[hybrid DFT (HSE06)] Lu2BiO2, thin film exposing the (101) face, with a thickness of about 7 Å, orientation given in the ordered crystal's own axes: calculated energy band gap = 0.00 eV
[DFT (PBEsol)] La2ScAg (P4mm), (110) surface, 10.0 Å film: calculated energy band gap = 0.00 eV
[HSE03] Sr3Sn2GeF18 (Immm): calculated energy band gap = 7.67 eV
[PBEsol+DMFT] MgLa2FeSe3S3 (R3): calculated energy band gap = 0.00 eV
[vdW-DF3-opt2] Nb3Te5Se (Cm): calculated energy band gap = 0.00 eV
[hybrid DFT (HSE06)] BaAuGa2 (11-20) (R-3m), 8.8 Å thin film: calculated energy band gap = 0.00 eV
[PBEsol+D3(BJ)] LiAgInGaS4 (C2): calculated energy band gap = 1.51 eV
[hybrid DFT (HSE06)] Rb2CaBr4 (0 1 0) (C2/m), 10.8 Å thin film: calculated energy band gap = 4.81 eV
[hybrid DFT (HSE06)] Hf3ZrC2N2 (C2/m): calculated energy band gap = 0.00 eV
[hybrid DFT (HSE06)] Nb8Sn (1 1 0) (I4/mmm), 13.9 Å thin film: calculated energy band gap = 0.00 eV
[HSE12] Zr4CuAs (1 0 1) (P4/mcc), 8.3 Å thin film: calculated energy band gap = 0.00 eV
[HSE06+D3] SrTl2O2 (R-3m): calculated energy band gap = 2.42 eV
[DFT (PBEsol)] CaMg4La5 (1 1 0) (P4/mmm), 11.1 Å thin film: calculated energy band gap = 0.00 eV
[hybrid DFT (HSE06)] La2CrO6 (C2/c): calculated energy band gap = 3.54 eV; vs expt.: band gap 2.39 eV (powder, diffuse reflectance absorption edge)
[hybrid DFT (HSE06)] Fe2Zr3Si4 (0 1 0) (C2/m), 7.8 Å thin film: calculated energy band gap = 0.00 eV
[B3PW91] CdHg5S2Se4 (P1) (remark: doubtful: the run may have ended in a false, metastable or unconverged electronic or spin state): calculated energy band gap = 0.42 eV
[HSEsol] Ti2GaC MAX phase: calculated energy band gap = 0.00 eV
[DFT (PBEsol)] AgAu7Sn8Sb8 (P1): calculated energy band gap = 0.00 eV
[hybrid DFT (HSE06)] TiVO4 (Pmma) (remark: doubtful): calculated energy band gap = 0.61 eV
[HSE12s] Mg2Pd4Sn3, (001) film, about 9 Å thick ({0001} on the underlying hexagonal axes), with Si for the outermost Sn: calculated energy band gap = 0.00 eV
[hybrid DFT (HSE06)] ceria (cerium dioxide) (Fm-3m), (1 1 1) facet, 6.2 Å thin film: calculated energy band gap = 3.56 eV; vs expt.: bulk CeO2 (cubic, Fm-3m): band gap 3.2 eV
[DFT (PBEsol)] MoPd2 (1 1 0) (Cmcm), 8.3 Å thin film: calculated energy band gap = 0.00 eV
[N12-SX] BeAg2SnSe4 (1 0 0) (I-4), 8.8 Å thin film: calculated energy band gap = 1.73 eV
[hybrid DFT (HSE06)] HfNb6Mo2, thin film exposing the (001) face, roughly 9 angstroms thick, using the ordered phase's crystallographic axes, outermost niobium atoms replaced by tantalum: calculated energy band gap = 0.00 eV